{"compound": "Cs2CdTe2", "space_group": "Ibam", "system": "constrained to the Fr2CdTe2 lattice", "method": "HSE06", "calculated direct band gap [eV]": 2.651}
{"compound": "BaHfSe3", "space_group": "R-3c", "system": "constrained to the BaHfS3 lattice", "method": "SCAN+rVV10", "calculated direct band gap [eV]": 0.746}
{"compound": "Mg2CdZnO4", "space_group": "R3m", "system": "+3% uniaxial deformation along [0001]", "method": "LDA", "calculated direct band gap [eV]": 1.283}
{"compound": "Mg2HgZn5Se8", "space_group": "P3m1", "system": "+1.5% uniaxial strain along [11-20]", "method": "PBEsol", "calculated direct band gap [eV]": 0.487}
{"compound": "InAl3N4", "space_group": "P3m1", "method": "HSE06", "calculated direct band gap [eV]": 2.586}
{"compound": "AlNbO4 (aluminum niobate)", "space_group": "F-43m", "method": "PBEsol", "calculated direct band gap [eV]": 5.212}
{"compound": "Mg3HgTe4", "space_group": "P-43m", "system": "pressure: 4 GPa", "method": "HSE06", "calculated direct band gap [eV]": 2.144}
{"compound": "Nb2O2IBr3", "space_group": "P1", "system": "+3% strain along [010], no Poisson relaxation", "method": "HSE06+D3(BJ)", "calculated direct band gap [eV]": 1.898, "strain energy per atom [meV/atom]": 7.174, "uniaxial stress (tension positive) [GPa]": 3.260}
{"compound": "Ga3AlPAs3", "space_group": "Pmm2", "method": "MVS", "calculated direct band gap [eV]": 2.081}
{"compound": "Cs2MgSiTe4", "space_group": "I-42m", "method": "GW (G0W0 from HSE06)", "calculated direct band gap [eV]": 3.289}
{"compound": "Rb2PbCd2Se4", "space_group": "C2/m", "system": "+3% uniaxial strain along [010], other dimensions held", "method": "r2SCAN+rVV10", "calculated direct band gap [eV]": 2.193}
{"compound": "YIn3GaN5", "space_group": "R3m", "method": "HSE06", "calculated direct band gap [eV]": 1.207}
{"compound": "Cd3ZnTe4", "space_group": "R3m", "method": "DD-RSH-CAM", "calculated direct band gap [eV]": 1.861}
{"compound": "InN", "space_group": "F-43m", "system": "-1% uniaxial strain along [110]", "method": "HSE06", "calculated direct band gap [eV]": 0.461, "measured": "unstrained InN (zincblende, F-43m): band gap = 0.61 eV (direct)"}
{"compound": "chalcopyrite zinc tin arsenide", "space_group": "I-42d", "system": "(001) in-plane biaxial strain of +0.5%", "method": "evGW@r2SCAN", "calculated direct band gap [eV]": 0.609, "measured": "unstrained ZnSnAs2 (I-42d): band gap = 0.7 eV"}
{"compound": "Pb4SSeTe2", "space_group": "P3m1", "method": "LDA", "calculated direct band gap [eV]": 0.632}
{"compound": "Ga2O3 (gallium oxide)", "space_group": "Pbcn", "system": "-2% uniaxial deformation along [001]", "method": "evGW0@PBEsol", "calculated direct band gap [eV]": 4.685, "measured": "unstrained Ga2O3 (β, C2/m): smallest direct gap = 4.9 eV (ARPES)"}
{"compound": "Zn5S2Se3", "space_group": "Imm2", "system": "-1.2% uniaxial deformation along [010]", "method": "HSE06", "calculated direct band gap [eV]": 2.723, "measured": "ZnS0.4Se0.6 (alloy, F-43m): band gap = 2.83 eV (film, optical transmittance)"}
{"compound": "AgCd2GaTe4", "space_group": "I-42m", "method": "LDA", "calculated direct band gap [eV]": 0.266}
{"compound": "chalcopyrite CuBSe2", "system": "-4.5% strain along [001], no Poisson relaxation", "method": "HSE06", "calculated direct band gap [eV]": 2.074, "strain energy per atom [meV/atom]": 15.21, "uniaxial stress (tension positive) [GPa]": -6.371}
{"compound": "Ag2CuTaTe4", "space_group": "P-42m", "system": "pressure: 1.5 GPa", "method": "LDA", "calculated direct band gap [eV]": 1.505}
{"compound": "chalcopyrite zinc tin nitride", "system": "(001) in-plane biaxial strain of +0.5%", "method": "M06-SX", "calculated direct band gap [eV]": 1.602, "strain energy per atom [meV/atom]": 0.046, "mean in-plane stress σ∥ (positive = tensile) [GPa]": 0.914}
{"compound": "MgCdZnS3", "space_group": "P3m1", "system": "(0001) biaxial strain, ε∥ = -3.6%, ε⊥ = 0", "method": "rVV10", "calculated direct band gap [eV]": 1.690}
{"compound": "PbCl4 (lead tetrachloride)", "space_group": "C2/c", "system": "pressure: 3 GPa", "method": "GW (G0W0 from HSE06)", "calculated direct band gap [eV]": 3.638}